Computed values

crystal	space group	case	theory	remark	result	experimental value
NaBTiO4	I-4	(100) surface, 4.9 Å film	DFT-PBEsol	-	CBM depth below vacuum 1.79 eV	-
CoNb3C4	Pm-3m	-	PET-OMat-S (machine-learned potential)	-	formation energy -0.13 eV/atom	-
FeNbSe2	P2_1/c	-	rVV10	-	atomic volume 20.4 Å³ per atom	-
Pd2MgAs(001)	Cmcm	film 14.4 angstroms in thickness	DFT (r2SCAN)	-	DOS within ~0.2 eV of E_F 0.411 states/eV per atom	-
Sn2S3Se	Cm	2D sheet, 2L	HSE06@PBE	doubtful	CBM depth below vacuum 5.23 eV	-
Al2Ga3P2As3	Cm	neutral aluminum antisite on the arsenic site (Al_As) (next to 3 Al and 1 Ga), 30-atom simulation cell, with respect to the elemental phases	DFT-PBEsol	doubtful	E_form 3.52 eV	-
B2 RhAl	Pm-3m	Ru substituting for Al, 12.5% Ru	WC	-	DOS within ~0.4 eV of E_F 0.661 states/eV per atom; spin polarization near the Fermi level -10.43 %; largest local magnetic moment (spin contribution) 0.654 Bohr magnetons	-
SrMg2Pd	Cmcm	Ba substituting for Sr, 1 in 8	hybrid DFT (HSE06)	-	DOS within ~0.4 eV of E_F 0.476 states/eV per atom	-
FeLa2MgSe5S	P1	-	MACE-MPA-0 (machine-learned potential)	-	transverse wave speed c_T in a polycrystalline solid 1.515 km/s; Debye temperature from elastic wave velocities 175.9 K	-
BiYC3N6	R3c	-	CAM-B3LYP	-	calculated E_gap 6.65 eV	-
Mo4W5	-	thin film exposing the (100) face, thickness ~9 Å, Co replacing the outermost W atoms	DFT-PBEsol	-	DOS within ~0.2 eV of E_F 0.961 states/eV per atom	-
CuMgKS2	P2/c	neutral copper vacancy (V_Cu), 40 atoms per supercell	TM	-	total spin magnetic moment of the cell 1.001 Bohr magnetons; largest local magnetic moment (spin contribution) 0.268 Bohr magnetons	-
Bi2SnGa2	I4/mmm	bismuth-site silver (Ag_Bi), sublattice concentration 1/10	HSE12s	-	DOS within ~0.4 eV of E_F 0.436 states/eV per atom	-
InAu6Sb	Pmm2	-	mBEEF	-	DOS within ~0.4 eV of E_F 0.259 states/eV per atom	-
Co3Ti5	P4/mmm	titanium-site magnesium (Mg_Ti) (site 1 of 3), sublattice concentration 1/20	DFT-PBEsol	-	DOS within ~0.4 eV of E_F 0.951 states/eV per atom; spin polarization near the Fermi level 1.16 %; largest local magnetic moment (spin contribution) 0.360 Bohr magnetons	-
AlZn4Ti5(110)	P4/mmm	film 4.0 angstroms in thickness	DFT-PBEsol	-	DOS within ~0.2 eV of E_F 0.843 states/eV per atom; spin polarization near the Fermi level 15.18 %; largest local magnetic moment (spin contribution) 0.847 Bohr magnetons	-
AlGa2Mn3(100)	Cmmm	film 7.6 angstroms in thickness	DFT (r2SCAN)	-	work function 4.49 eV	-
CuSc2Se(110)	Cmcm	film 10.8 angstroms in thickness	PET-OMAD-S (machine-learned potential)	-	surface energy γ 1.28 J/m²	-
Zr9Si15Ge2C22	P3	closely spaced dopants	PBE0-1/3	-	largest local magnetic moment (spin contribution) 0.000 Bohr magnetons	-
Zn3Cd2Mg3O8	Pm	neutral cadmium vacancy (V_Cd) (site 2 of 2), 32 atoms per supercell	AM05	-	total spin magnetic moment of the cell 2.001 Bohr magnetons; largest local magnetic moment (spin contribution) 0.475 Bohr magnetons	-
Pt4S3Se5	Cm	2D sheet, 2L	HISS	-	calculated E_gap 1.47 eV	-
Au4Pd2Ca	I4/mmm	palladium-site cadmium (Cd_Pd), sublattice concentration 1/8	DFT-PBEsol	-	substitution energy -0.41 eV	-
Sn3TaS4Se4	Pm	2D sheet, 3L	r2SCAN+D3(BJ)	-	work function 5.54 eV	-
D03 GaFe3	-	-	r2SCAN+rVV10	-	DOS within ~0.4 eV of E_F 0.744 states/eV per atom; spin polarization near the Fermi level -55.18 %; largest local magnetic moment (spin contribution) 2.690 Bohr magnetons	ordered moment 2.5 μB (for Fe)